First-principles data

formula; space group; case; experimental value; method; mean atomic volume [Å^3/atom]
Ti₃RuCd₂; P4/mmm; -; -; vdW-DF; 18.1
In₂Ga₂N₃As; Pmm2; under biaxial strain of +1.2% in the (010) plane; -; r²SCAN; 16.1
SnCd2ZnO4; Imma; -; -; r²SCAN; 13.4
WO₃ (tungsten trioxide); P2₁/c; -; WO3 (P4/nmm): volume 13.83 Å³/atom (diffraction); MS0; 13.8